Simulation summary

Crystal & Symmetry & System & measured & Method & Remark & Volume [Å³ per atom] \\
\hline
TiGe3O8 & C2/m & - & - & PET-OMat-S (machine-learned potential) & - & 10.0 \\
Ba2Ga3Si & P6/mmm & -1% biaxial strain in the (11-20) plane & - & optPBE-vdW & - & 27.9 \\
MgCdZn2S4 & Cm & +1.6% biaxial strain parallel to (001) & - & PBEsol & - & 21.6 \\
CaZnGa & P63/mmc & - & - & PBEsol & - & 20.5 \\
Zr2BTe & R-3m & - & - & LDA & - & 18.6 \\
K2BrI & R-3m & - & - & PET-OMAD-S (machine-learned potential) & - & 38.8 \\
La3GaO & Pm-3m & - & - & sX-LDA & - & 24.4 \\
CdZn3O4 & R3m & -0.8% biaxial strain parallel to (11-20) & - & r²SCAN+D3(BJ)-ATM & - & 12.6 \\
W3Al & Pm-3n & - & - & PBEsol & - & 15.2 \\
C4VMo7 & P3m1 & - & - & PBEsol & - & 12.1 \\
Y2GeSi2 & Immm & - & - & r2SCAN & - & 20.7 \\
TiCu2 & P6/mmm & - & - & PBEsol & - & 12.8 \\
CaYPdAg & F-43m & - & - & OFR2 & - & 22.0 \\
Sc8In2AlGa & Imm2 & - & - & PBEsol & - & 21.3 \\
In3GaAs2Sb2 & Cm & - & - & r²SCAN+SOC & - & 30.2 \\
In2Hf2O7 & C2/m & - & - & PBEsol & - & 14.9 \\
V4In2CO & P-3m1 & - & - & SOGGA & - & 13.1 \\
MgTaRu2 & Fm-3m & - & - & BEEF-vdW & - & 15.5 \\
Ti2MnTl & P4/mmm & - & - & PBEsol & doubtful: it relaxed to a cell whose proportions differ from the given one's by over 8% & 16.0 \\
BaAgGa3 & I4mm & +1.6% biaxial strain parallel to (001) & - & BLYP & - & 26.3 \\
In2Ga2As3Sb & Amm2 & - & - & PBEsol+D3(BJ) & - & 26.1 \\
NiCu2 & P-62m & - & - & HSE06 & - & 11.5 \\
YAlPAs & Cc & - & - & HSE06 & - & 22.2 \\
beta-NaS & P63/mmc & +2% biaxial strain in the (0001) plane & unstrained NaS (R-3m): volume = 26.23 Å³/atom (diffraction) & PET-OMat-S (machine-learned potential) & - & 23.3 \\